Computed values

triclinic C₂₈H₂₈Br₂N₄O₁₀Zn (space group #2)
functional: DFT-HSE06
computed band gap: 3.44 eV

MgAu6Zn (space group P4/mmm)
functional: DFT-r2SCAN
computed band gap: 0.00 eV

rhombohedral Mg₂HfCo₉ (space group #166)
functional: DFT-r2SCAN
computed band gap: 0.00 eV

C15H12BrFN2O4 (space group P1)
functional: r2SCAN+rVV10
computed band gap: 2.91 eV

monoclinic RbCuAsCl₆ (space group #5)
functional: r2SCAN+U+rVV10
computed band gap: 1.05 eV

monoclinic C₁₂H₉ClN₄Pt (space group #15)
functional: DFT-HSE06
computed band gap: 3.52 eV

monoclinic Ca₂PbCoCl₈ (space group #10)
functional: DFT-HSE06
computed band gap: 3.87 eV

monoclinic Cs₂ZrW₃O₁₂ (space group #5)
functional: DFT-HSE06
computed band gap: 4.40 eV
lab value: CsZr0.5W1.5O6 (alloy, Fd-3m): band gap 3.5 eV (diffuse reflectance)

rhombohedral MgMnF₆ (space group #148)
functional: DFT-HSE06
computed band gap: 5.19 eV

Gd2Ru2O7 (space group Fd-3m)
functional: DFT-HSE06
computed band gap: 1.56 eV

tetragonal Li₂HgSiO₄ (space group #121)
functional: DFT-HSE06
computed band gap: 2.73 eV

monoclinic Ce₂NiIr (space group #11)
functional: DFT-r2SCAN
computed band gap: 0.00 eV